Within DFT (PBEsol), Si substituting for Al in Ga3AlO6 in R3 (1 in 4) is found to have a substitution energy of 2.93 eV.
the (111) YSn3 surface in Pm-3m, no. 221 (10.6 Å slab) was studied in DFT (PBE) (remark: doubtful: it includes the strain energy of another functional's geometry), where its surface formation energy equals 0.34 J/m^2.
A B-for-C substitution in TaNbCN in P3m1, no. 156 (1 of 9 replaced) was studied in DFT (PBEsol), where its density of electronic states g(E) within roughly 0.4 eV on either side of the Fermi level equals 0.526 states/eV per atom.
Within DFT (LDA), the (100) surface of TiMoC in I-4m2 (8.5 Å film) is found to have a density of electronic states g(E) within roughly 0.2 eV on either side of the Fermi level of 0.798 states/eV per atom.
Within DFT (PBE), a (110) film of CoFe (about 12 Å thick) is found to have a density of electronic states g(E) within roughly 0.2 eV on either side of the Fermi level of 0.653 states/eV per atom, a DOS spin polarization near E_F of -50.57 % and a highest spin magnetic moment among all atomic sites of 2.800 Bohr magnetons.
Experimentally, MgLa2TiO6 (P21/c) has a volume of 12.10 Å³/atom (diffraction). Within PET-OMAD-S+D3(BJ) (machine-learned potential), double perovskite MgLa2TiO6 is found to have a V/N of 12.1 A^3/atom.
YScN2 in P4/mmm, no. 123 was studied in DFT (r2SCAN), where its calculated E_gap equals 0.45 eV.
Within r²SCAN+D3(BJ), a neutral Nb vacancy in NbWS4 in P-6m2 (24-atom cell) is found to have a density of electronic states g(E) within roughly 0.4 eV on either side of the Fermi level of 0.265 states/eV per atom.
the (11-20) CuPt-ordered InGaSb2 surface in R3m, no. 160 (11.4 Å slab) was studied in LAK, where its conduction band minimum below the vacuum level equals 3.96 eV.
Within DFT (PBEsol), a B-for-N substitution (next to 4 Nb and 2 Ta) in TaNb3N4 in Fmm2, no. 42 (x_B = 25%) is found to have a unit-cell parameter a of 5.733 angstrom, a lattice parameter b of 5.982 angstrom, a c-axis lattice parameter of 10.31 angstrom, an average distance from the dopant site to its 6 nearest neighbors of 2.246 angstrom and a volumetric strain based on volume per atom of 3.874 %.
Mg6AsP3 in R-3m, no. 166 was studied in PW91, where its calculated E_gap equals 0.59 eV.
Mn3ReNi8In4 in Pm-3m, no. 221 was studied in DFT (PBE), where its theoretical density equals 9.486 g cm⁻³, its mean nearest-neighbor separation equals 2.607 angstrom, its unit-cell parameter a equals 6.073 angstrom, its average distance between Mn and its 8 nearest neighbours equals 2.646 angstrom and its average distance between Re and its 8 nearest neighbours equals 2.583 angstrom.
the (100) RuRh5 surface in C2/m, no. 12 (22.7 Å slab) was studied in DFT (PBE), where its E_vac − E_F equals 4.95 eV.
the (010) Zr3CN2 surface in Immm, no. 71 (9.3 Å slab) was studied in DFT (PBEsol), where its E_vac − E_F equals 2.62 eV.
the (0001) Ni2In3 surface in P-3m1, no. 164 (5.2 Å slab) was studied in DFT (LDA), where its E_vac − E_F equals 4.55 eV.
Within DFT (r2SCAN), the (100) TaNbN2 surface in Imm2, no. 44 (4.4 Å slab) is found to have an E_vac − E_F of 4.14 eV.
Within hybrid DFT (HSE06), the (010) YScInN3 surface in Imm2, no. 44 (4.7 Å slab) is found to have a conduction band minimum below the vacuum level of 1.99 eV.
Within HSE03, the (110) TiSnS4 surface in Imma, no. 74 (7.5 Å slab) is found to have a calculated E_gap of 1.20 eV.
the (100) α-ZrSi surface (3.5 Å slab) was studied in DFT (PBEsol), where its surface formation energy equals 2.55 J/m^2.
When Fe (Im-3m) is measured, the mean surface energy is 2 J/m². the (111) bcc Fe surface (4.0 Å slab) was studied in DFT (PBEsol), where its surface formation energy equals 3.13 J/m^2.
A two-dimensional (2D) nanosheet of SnO in Pmn2_1, no. 31 (thickness of 2 layers) was studied in PBE+D3(BJ), where its cleavage energy equals 0.41 J/m^2.
A neutral missing F atom in CaF2 in Fm-3m, no. 225 (supercell size: 24 atoms, chemical potential limit: Ca-rich) was studied in DFT (PBE), where its E_form equals 0.67 eV.
Within DFT (LDA), Ge3Si2C in Imm2, no. 44 (remark: without LO-TO splitting) is found to have a highest-frequency Γ mode without LO–TO splitting of 785 cm^-1.
In the lab, CuGaSe2 (I-42d) shows a formation enthalpy of -316.6 kJ/mol. Within DFT (PBE), chalcopyrite CuGaSe2 (remark: doubtful: it includes the strain energy of another functional's geometry) is found to have a heat of formation of -0.47 eV/atom.
A neutral interstitial O atom in Ru2ZnGe in P4/mmm, no. 123 (32-atom cell, chemical potentials of the pure elements) was studied in SevenNet-l3i5 (machine-learned potential), where its E_form equals -0.48 eV.
The (001) surface of NiFe in Pmma (17.2 Å film) was studied in vdW-DF2, where its density of electronic states g(E) within roughly 0.2 eV on either side of the Fermi level equals 0.846 states/eV per atom, its DOS spin polarization near E_F equals -64.81 % and its highest spin magnetic moment among all atomic sites equals 2.870 Bohr magnetons.
PdNi2 in P-3m1, no. 164 was studied in DFT (PBE), where its density of electronic states g(E) within roughly 0.2 eV on either side of the Fermi level equals 1.672 states/eV per atom, its ⟨v_F⟩ equals 2.518 10⁵ m/s, its DOS spin polarization near E_F equals -77.00 % and its highest spin magnetic moment among all atomic sites equals 0.784 Bohr magnetons.
Within HSEsol, the (100) surface of Pb4SnS4Se in I4mm (4.3 Å film) is found to have a calculated lowest direct band-gap energy E_dir of 2.321 eV.
Within DFT (PBEsol), GeSiN2 in I-42d, no. 122 is found to have a density of electronic states g(E) within roughly 0.4 eV on either side of the Fermi level of 0.104 states/eV per atom.
Within DFT (PBE), a Br-for-S substitution (next to 3 V) in WVS4 in P-6m2, no. 187 (x_Br = 25%) (remark: doubtful) is found to have a density of electronic states g(E) within roughly 0.4 eV on either side of the Fermi level of 0.117 states/eV per atom.
The (11-20) surface of PtNiSi in P3m1 (5.8 Å film) was studied in r²SCAN+rVV10 (remark: doubtful: it includes the strain energy of another functional's geometry), where its surface formation energy equals 2.13 J/m^2.
Within DFT (r2SCAN), a Zn-for-Ga substitution (next to 8 Ga and 4 Ta) in TaNbGa6 in P4/mmm, no. 123 (1 of 24 replaced) is found to have a unit-cell parameter a of 3.787 angstrom, a c-axis lattice parameter of 8.686 angstrom, an average distance from the dopant site to its 12 nearest neighbors of 2.799 angstrom and a volumetric strain based on volume per atom of -0.195 %.